Calculated properties

At the HSE06 level, KBi3O4I2 (Amm2, no. 38) shows a computed energy gap of 2.7 eV.

According to HSE06, C5H9N2NaO6 (P-1, no. 2) has a computed energy gap of 3.0 eV.

According to HSE06, TlPO3 (P-421c) has a computed energy gap of 4.5 eV.

At the HSE06 level, NaMn2Sb3O6 (C2/m) shows a computed energy gap of 0.0 eV.

According to r2SCAN, Mg5InGa2 (Imm2, no. 44) has a computed energy gap of 0.0 eV.

In the lab, Cu2NiGeS4 (I-4) shows a band gap of 1.8 eV (film). According to r2SCAN, Cu2NiGeS4 (C2, no. 5) has a computed energy gap of 0.2 eV.

According to GW (G0W0@r2SCAN), Ba3Sr4O7 (Immm, no. 71) has a computed energy gap of 4.5 eV.

Experiment gives ZnTe (F-43m) a band gap of 2.25 eV (zinc blende). At the GW (G0W0@r2SCAN) level, ZnTe (F-43m, no. 216) shows a computed energy gap of 2.6 eV.

At the HSE06 level, Tl3Cd2MnCl9 (P-3m1, no. 164) shows a computed energy gap of 3.2 eV.

At the r2SCAN level, Sm2Co3Ga9 (Cmcm, no. 63) (remark: 4f levels left out) shows a computed energy gap of 0.0 eV.

At the HSE06 level, ZnPtIrO6 (P-31c, no. 163) shows a computed energy gap of 1.2 eV.

At the r2SCAN level, V2WO8 (Cm, no. 8) shows a computed energy gap of 1.6 eV.

According to HSE06, Y3Ga5ZrO14 (P321, no. 150) has a computed energy gap of 5.5 eV.

At the r2SCAN level, Ba2Pd6SnB (R-3m) shows a computed energy gap of 0.0 eV.

According to HSE06, CdC4N2H4Cl2 (C2/m) has a computed energy gap of 3.9 eV.

According to HSE06, AgCuSe4 (P2/c, no. 13) has a computed energy gap of 0.0 eV.

According to HSE06, NaPb2MnF11 (C2/m, no. 12) has a computed energy gap of 1.4 eV.

At the r2SCAN level, Sr3Fe2Cu2As4 (P2/c, no. 13) shows a computed energy gap of 0.0 eV.

According to HSE06, Ta2CoIrGe2 (Pm, no. 6) has a computed energy gap of 1.6 eV.

At the HSE06 level, Y3ScSi2C (Immm, no. 71) shows a computed energy gap of 0.0 eV.

At the HSE06 level, SrLaBi2S6 (P2_1/c, no. 14) shows a computed energy gap of 1.3 eV.

At the HSE06 level, IrCdTlH6 (P312, no. 149) shows a computed energy gap of 2.2 eV.

At the HSE06 level, MgCrVO4 (Imma, no. 74) shows a computed energy gap of 2.7 eV.

At the r2SCAN level, HfZr2P2 (P4/mbm) shows a computed energy gap of 0.0 eV.